Formula; Space group; Case; Functional; Remark; Result; measured
Mn4FeGa; C2/m; -; r2SCAN; -; "shear modulus 72 GPa; Young's modulus of elasticity 173 GPa"; -
monoclinic InSb3S6; P21/m, no. 11; -; r2SCAN+rVV10; -; bulk modulus B 29 GPa; -
Nd2C2S; C2/c; -; r2SCAN; -; "mean free path above which phonons carry half of the heat at 300 K (Boltzmann transport, r²SCAN) 40.2 nm; r2SCAN BTE 4ph share of heat-carrying phonon scattering at T = 300 K 21.3 %"; -
Hf3TiC4; Pm-3m; -; Eliashberg theory (on r2SCAN's linear response, with PBEsol's spin-orbit correction); -; "linear specific heat coefficient γel (r2SCAN, incl. any SOC correction) 3.03 mJ/(mol K²); anisotropic Migdal–Eliashberg critical temperature Tc (r²SCAN, SOC-corrected where applicable) 0.0 K; electron-phonon coupling constant λ 0.23; superconducting transition temperature from isotropic Eliashberg theory 0.0 K; r2SCAN λ⟨ω²⟩ with spin-orbit correction where applied 527 meV²; r2SCAN logarithmically averaged phonon energy ħω_log, with the spin-orbit coupling correction if any 36.0 meV"; -
tetragonal Ba2LaPt; P4/nmm, no. 129; -; r2SCAN; -; volume 46.0 Å³/atom; -
TiO(SO4); Pna21; -; r2SCAN; -; magnetic moment 0.00 μB/atom; -
B3 MgTe; -; -; HSE06; -; "calculated smallest direct band-gap energy Eg,dir 3.27 eV; calculated band gap with SOC 2.99 eV"; band gap = 3.67 eV (2 K), band gap = 3.5 eV (quoted in the Experimental column of Table 1)
hexagonal InTi4N3; P63/mmc, no. 194; -; anisotropic Eliashberg theory in r2SCAN; -; anisotropic Migdal–Eliashberg critical temperature Tc (r²SCAN, SOC-corrected where applicable) 0.0 K; -
(010)-oriented triclinic Cr6O11 surface; P-1, no. 2; -; r2SCAN; -; surface energy per unit area 1.45 J/m^2; -
Cs3Na2Cl5; Immm; -; a photodiode's simulation (drift-diffusion, with HSE06's gap and AMSET on r2SCAN's bands); -; quantum efficiency η at λ = 213 nm 0.00 %; -
hexagonal Ti2TaAlC2; P63/mmc, no. 194; -; r2SCAN, for the best-conducting or the mean polarisation; above a zero of ε1 at 0.80 eV that is too damped to count; energy of the first plasmon for the polarisation of highest conductivity or averaged over polarisations 18.35 eV; -
(0001)-oriented 1T-ZrSe2 surface; P-3m1, no. 164; -; r2SCAN+rVV10; -; valence band maximum below the vacuum level 5.96 eV; ZrSe2 (P-3m1): ionisation energy = 6.12 eV (single crystal, (001) face, photoemission)
orthorhombic MnPd3O6; Cmmm, no. 65; temperature: 300; Boltzmann equation in the hybrid HSE06; without scattering by spins; "mean phonon thermal conductivity at 300 K from Boltzmann transport with the HSE06 hybrid functional 25.36 W m⁻¹ K⁻¹; smallest eigenvalue of κ_lat (HSE06, phonon BTE, T = 300 K) 19.02 W m⁻¹ K⁻¹; anisotropy factor κ_lat(max)/κ_lat(min) at T = 300 K from the BTE with the HSE06 hybrid functional 1.67"; -
monoclinic ScTiN2; C2/m, no. 12; -; r2SCAN; -; volume 10.3 Å³/atom; -
orthorhombic CaZn2O3; Immm, no. 71; -; HSE06; -; volume 11.6 Å³/atom; -
(111)-oriented orthorhombic NbSiO4 surface; Pmmn, no. 59; -; r2SCAN; may be polar; surface energy per unit area 1.37 J/m^2; -
tetragonal NiSb2O6; P42/mnm, no. 136; -; r2SCAN+U; without scattering by spins; "a-axis lattice thermal conductivity κ_lat at 300 K (r2SCAN+U, phonon BTE) 28.19 W m⁻¹ K⁻¹; lattice contribution to the thermal conductivity along b at 300 K (Peierls–Boltzmann equation, r2SCAN with a Hubbard U correction) 28.19 W m⁻¹ K⁻¹; κL along c at 300 K (r2SCAN+U, phonon BTE) 33.74 W m⁻¹ K⁻¹; largest eigenvalue of κ_lat (r2SCAN+U, phonon BTE, T = 300 K) 33.74 W m⁻¹ K⁻¹; average lattice thermal conductivity of the isotopically pure crystal at 300 K (BTE, r2SCAN+U) 30.64 W m⁻¹ K⁻¹"; -
monoclinic ScTa4C4; C2/m, no. 12; -; r2SCAN; -; calculated band-gap energy 0.00 eV; -
tetragonal CdF2; P42/mnm, no. 136; -; r2SCAN0, of the electrons alone, at long wavelengths; -; "optical birefringence 0.036; refractive index (RI) 1.492"; CdF2 (Fm-3m): refractive index = 1.5726 (at 632.8 nm)
orthorhombic SiSe; Cmc21, no. 36; temperature: 300; Boltzmann equation in the hybrid HSE06+D3; -; "mean phonon thermal conductivity at 300 K from Boltzmann transport with the HSE06 hybrid functional 11.48 W m⁻¹ K⁻¹; smallest eigenvalue of κ_lat (HSE06, phonon BTE, T = 300 K) 1.67 W m⁻¹ K⁻¹; anisotropy factor κ_lat(max)/κ_lat(min) at T = 300 K from the BTE with the HSE06 hybrid functional 10.85; average phonon linewidth-to-frequency ratio at 300 K from the Boltzmann transport equation with HSE06 1.20 %; κC/(κP + κC) at 300 K (phonon BTE, HSE06) 0.00 %"; -
tetragonal NiCu2Zn; P4/mmm, no. 123; -; r2SCAN; -; volume 11.5 Å³/atom; volume = 12.01 Å³/atom (diffraction)
(10-10)-oriented hexagonal Mg3BN3 surface; -; -; r2SCAN; -; valence band maximum below the vacuum level 3.78 eV; -
tetragonal ZnBeTe2; I-42d, no. 122; temperature: 300, grain: 20; Boltzmann equation in r2SCAN+rVV10; -; "average κL at 300 K (BTE, r2SCAN) 16.75 W m⁻¹ K⁻¹; lowest directional κL at 300 K (r2SCAN, phonon BTE) 15.88 W m⁻¹ K⁻¹; highest-to-lowest directional ratio of lattice thermal conductivity κl at 300 K obtained by solving the BTE with r2SCAN force constants 1.08; average frequency-normalised phonon linewidth at 300 K (Boltzmann transport, r2SCAN) 0.51 %; r2SCAN BTE coherent share of κ_lat at 300 K 0.86 %; average lattice thermal conductivity at 300 K for a grain size of 20 nm (r2SCAN+rVV10) 2.98 W m⁻¹ K⁻¹"; -
MgCdSe2; Pna21; carriers: electrons; PBEsol, with the gap widened to HSE06's; -; "high-frequency dielectric constant with the band gap corrected to the HSE06 value 5.0; static dielectric constant with the band gap corrected to the HSE06 value 8.0"; -